Crystal & Symmetry & Method & Remark & Formation energy per atom [eV/atom] & experiment \\
\hline
Sn3 Zn1 & P63/mmc & PBEsol+D3(BJ) & doubtful: it includes the strain energy of another functional's geometry & 0.07 & - \\
Cs1 F6 Rb1 Zr1 & P3m1 & PET-MAD-S 1.6 (machine-learned potential) & - & -3.71 & - \\
C3 Si3 Sn2 Ti2 & R3m & r2SCAN & doubtful: it includes the strain energy of another functional's geometry & 0.31 & - \\
ordered PdGe0.25Si0.75 & R3 & TPSS & doubtful: it includes the strain energy of another functional's geometry & -0.39 & - \\
Bi1 Cl1 Te1 & P63mc & PBE+D3(BJ) & - & -0.63 & formation enthalpy = -165.2 kJ/mol (298 K, from decomposition vapour pressure data) \\
Ag3Cu2PdSn2 & R3m & MACE-MPA-0 (machine-learned potential) & - & 0.00 & - \\
Mo3 O12 Te1 & Pm & rVV10 & - & -1.70 & - \\
Bi1 Ge1 Sb1 Te4 & R3m & LDA & doubtful: it includes the strain energy of another functional's geometry & 0.03 & - \\